Calculated properties

BEEF-vdW gives MoNiAg₂Al₆ (Amm2) (remark: doubtful: it includes the strain energy of another functional's geometry) a formation energy of -0.1 eV/atom. r²SCAN+rVV10 gives Au₃Ag₄Pd₂In₃ (P3m1) a density of states within about 0.4 eV of the Fermi level of 0.312 states/eV per atom. PBEsol gives PbZnS₂O₈ (P-3) a bulk modulus of 47 GPa. LDA gives Re3VS6Se2 (P3m1) (remark: doubtful: it includes the strain energy of another functional's geometry) a formation energy of -0.5 eV/atom. MACE-MPA-0 (machine-learned potential) gives PtCoSi₄ (R-3m) a volume of 15 Å³/atom. PET-OMat-S (machine-learned potential) gives TiTa₂VC₃ (R3m) (remark: without LO-TO splitting) a highest zone-center phonon of 704 cm-1. HSE06 gives NiTeBr (R3m) (on the lattice of RhTeBr) a calculated band gap of 0.0 eV. PBEsol+SOC gives Ce2MnCuSi4 (Amm2) a density of states within about 0.2 eV of the Fermi level of 1.427 states/eV per atom, a largest spin moment on one atom of 1.121 μB and a largest orbital moment on one atom, in size of 0.068 μB. PBE0 predicts that Cs₅AgO₂Te (P4/mmm) has a calculated band gap of 2.9 eV. LDA gives TaNbCo₅Ni (P4/mmm) a volume of 11 Å³/atom. HSE06 predicts that In₂AlP₂Sb (P-3m1) has a formation energy of -0.1 eV/atom. LDA gives MgGe2 (P6/mmm) a volume of 19 Å³/atom. PET-OMAD-S (machine-learned potential) predicts that Ge4SnSTe4 (R-3m) has a bulk modulus of 52 GPa. CHGNet 0.3.0+D3(BJ) (machine-learned potential) gives C₄H₈I₄Sn (P-42₁c) a volume of 18 Å³/atom. In experiments on it, the volume is 19.25 Å³/atom (298 K, diffraction). r2SCAN gives Cs₄CdZnSn₂ (C2/m) a lowest optical phonon at the zone centre (negative if imaginary) of 30.22 cm⁻¹. r2SCAN gives WO2 (Fm-3m) a volume of 10 Å³/atom. Experimentally, WO2 (P21/c) has a volume of 11.09 Å³/atom (diffraction). LDA predicts that CaFeNiSi₂ (C2) (remark: doubtful: it includes the strain energy of another functional's geometry) has an energy relative to the I-4m2 order of 1.411 meV/atom. PET-MAD-S 1.6 (machine-learned potential) gives Zr2Sn (P63/mmc) (remark: without LO-TO splitting) a highest zone-center phonon of 213 cm-1. HSE06 gives KScBi₂O₆ (R3) (R3 order with 38% unlike pairs) a volume of 15 Å³/atom. GAM gives VSiP (P4/nmm) a density of states within about 0.2 eV of the Fermi level of 0.188 states/eV per atom, a shear modulus (Hill average) of 146.6 GPa, a Young's modulus (Hill average) of 353.4 GPa, an elastic constant C11 of 362.4 GPa, an elastic constant C12 of 154.7 GPa and an elastic constant C13 of 63.56 GPa. TASK gives a sheet of GeSb2Se4 (remark: doubtful) an electron affinity of 4.1 eV. PBEsol predicts that Nb₈Co₄SnSb₃ (Cm) has a mean distance from the Nb site to its first shell of neighbours of 2.540 Å. PBEsol gives V5Cu (P4/mmm) (remark: without LO-TO splitting) a highest zone-center phonon of 285 cm-1. r2SCAN predicts that Ag₂TiN₂ (P-3m1) has a volume of 12 Å³/atom.